First-principles data

| Crystal | Symmetry | Case | Theory | Remark | Result | observed |
|---|---|---|---|---|---|---|
| La$_2$CoNiO$_6$ | R$\bar{3}$ | - | PBEsol | doubtful: the moment doesn't fit the electron count, so bands are partly filled on this k-mesh | density of states within about 0.4 eV of the Fermi level 0.532 states/eV per atom; spin polarisation near the Fermi level -46.94 %; largest spin moment on one atom 0.991 μB | - |
| Si$_2$As$_2$O | Cmc2$_1$ | - | PBEsol | - | onset of strong absorption (10 per μm) 2.280 eV; reflectance at 589 nm 34.23 %; refractive index at 589 nm 3.799; extinction coefficient at 589 nm 0.274; refractive index at 193 nm 1.453; extinction coefficient at 193 nm 2.340 | - |
| Ru3Ni | P-6m2 | (11-20) surface, 5.3 Å film | EV93 | - | work function 3.84 eV | - |
| Na$_4$GaI$_5$ | C2/m | - | LDA | doubtful: it includes the strain energy of another functional's geometry | formation energy -1.30 eV per atom | - |
| AuSn(110) surface | P4/mmm | thickness t = 14.6 Å | r2SCAN | - | work function 4.32 eV | - |
| Mn$_5$PtNi$_6$ | Pmmm | neutral nickel vacancy (V$_{Ni}$) (next to 8 Mn and 4 Ni), simulation box of 24 atoms | r2SCAN | doubtful: it relaxed to a cell whose proportions differ from the given one's by over 8% | density of states within about 0.4 eV of the Fermi level 0.622 states/eV per atom; spin polarisation near the Fermi level -45.60 %; net spin moment of the cell 46.19 μB; largest spin moment on one atom 3.829 μB | - |
| CaMnF6 | Fm-3m | - | WC | - | largest spin moment on one atom 2.652 μB | - |
| Au$_7$Al$_3$ | P6$_3$mc | cadmium on the aluminum site (Cd$_{Al}$), substitution level 1/12 | r2SCAN+SOC | doubtful: it includes the strain energy of another functional's geometry | substitution energy 0.73 eV | - |
| Hf$_2$Ti$_3$CN$_4$(110) surface | I4mm | thickness t = 6.5 Å | r2SCAN+SOC | doubtful: it includes the strain energy of another functional's geometry | surface energy 1.52 J/m² | - |
| Rb$_3$TaS$_2$Se$_2$ | Fmm2 | neutral rubidium vacancy (V$_{Rb}$) (next to 4 S and 2 Se), simulation box of 32 atoms | r2SCAN | - | mean outward shift of the defect site's first shell of neighbours 0.075 Å; largest shift of a host atom 0.213 Å | - |
| InAl$_2$As$_3$ | Cc | titanium on the aluminum site (Ti$_{Al}$) (site 1 of 2), substitution level 1/12 | PBEsol | - | substitution energy 0.88 eV | - |
| TaPd$_9$Zn$_2$ | P4/mmm | neutral palladium vacancy (V$_{Pd}$) (site 1 of 4), 48-atom supercell, elemental reference states | SevenNet-0 (machine-learned potential) | - | formation energy 1.50 eV | - |
| Pd$_{12}$CuIn$_3$ | P4/mmm | silver on the palladium site (Ag$_{Pd}$) (site 1 of 5), substitution level 1/24 | r2SCAN | - | lattice constant a 4.015 Å; lattice constant c 15.47 Å; mean distance from the doped site to its 12 nearest neighbours 2.757 Å; change in volume per atom 0.468 % | - |
| ordered GaP$_{0.6}$As$_{0.4}$(100) surface | C2 | thickness t = 4.4 Å | HSE06@PBE | - | theoretical band gap 0.47 eV | bulk GaP0.6As0.4 (alloy, F-43m): band gap 2.1 eV (300 K) |
| Pb6SnS7 | R-3 | Se substituting for S (next to 5 Pb and 1 Sn), 14.3% Se | RS-DDH+SOC | doubtful: the cells may differ in a second way, such as a distortion that only some of them made, so their differences needn't come from the stated change | theoretical widest gap near the Fermi level 0.322 eV; theoretical gap between filled and empty levels 0.322 eV | - |
| MgYAl(10$\bar{1}$0) surface | P$\bar{6}$2m | thickness t = 12.6 Å | PBEsol | - | surface energy 1.44 J/m² | - |
| CsCl-type VRu | - | lead on the ruthenium site (Pb$_{Ru}$), substitution level 1/16 | optB88-vdW | - | density of states within about 0.4 eV of the Fermi level 1.611 states/eV per atom | - |
| Pt$_4$Pd$_4$Zn | I4/mmm | - | WC | - | density of states within about 0.2 eV of the Fermi level 1.185 states/eV per atom | - |
| SrCa$_2$ZnN | Pmmm | oxygen on the nitrogen site (O$_{N}$), substitution level 1/6 | HSEsol | - | density of states within about 0.4 eV of the Fermi level 0.513 states/eV per atom | - |
| Sc2MoGa5 | I4mm | neutral Sc vacancy, 32-atom cell | N12 | - | density of states within about 0.4 eV of the Fermi level 0.435 states/eV per atom | - |
| Fe$_2$PtPdNi$_2$(110) surface | P4/mmm | thickness t = 5.6 Å | r2SCAN | - | mean distance to the nearest neighbour 2.472 Å; distance between the film's outermost nuclei 3.922 Å; shortest distance between two atoms 2.375 Å | - |
| CsSbF$_4$ | C2 | - | SevenNet-0+D3(BJ) (machine-learned potential) | - | shear modulus (Hill average) 6.27 GPa; Young's modulus (Hill average) 16.70 GPa; Poisson's ratio (Hill average) 0.331; longitudinal speed of sound in a polycrystal 2.433 km/s; transverse speed of sound in a polycrystal 1.223 km/s; elastic Debye temperature 146.2 K | - |
| ZrO$_2$ | - | slab model of the (110) surface, approximately 7 Å thick | HSE06 | - | ionization potential 6.74 eV | - |
| Li$_2$PdZnO$_4$ | P2/m | - | MACE-MPA-0 (machine-learned potential) | - | formation energy -1.38 eV per atom | - |
| Co$_3$Si$_7$ | Im$\bar{3}$m | germanium on the silicon site (Ge$_{Si}$) (4-fold site), substitution level 1/28 | vdW-DF-C09 | doubtful: it includes the strain energy of another functional's geometry | substitution energy 0.42 eV | - |
| Hf$_2$V$_3$Rh | R$\bar{3}$m | neutral antisite hafnium on the vanadium sublattice (Hf$_{V}$), simulation box of 24 atoms | HISS | - | density of states within about 0.4 eV of the Fermi level 0.467 states/eV per atom | - |
| Nb$_5$IrRh$_4$(101) surface | P4/mmm | thickness t = 5.6 Å | r2SCAN | - | surface energy 2.62 J/m² | - |
| SnBiSe | P3m1 | neutral boron interstitial (B$_{i}$), 24-atom supercell, elemental reference states | r2SCAN+rVV10 | - | formation energy 2.54 eV | - |
| RhAl$_6$Ge$_2$ | P$\bar{6}$2m | - | PBEsol | - | bulk modulus 99 GPa | - |
| FeCo$_3$Ni$_2$(11$\bar{2}$0) surface | P3m1 | thickness t = 4.9 Å | SevenNet-0 (machine-learned potential) | - | surface energy 2.19 J/m² | - |
| Co3Sn4 | R-3m | neutral Co vacancy (next to 1 Co and 7 Sn), 28-atom cell, Sn-rich | PBEsol | - | formation energy 0.36 eV | - |
| Fe$_4$CoSi(101) surface | P4/mmm | thickness t = 10.6 Å | r2SCAN+rVV10 | - | surface energy 2.71 J/m² | - |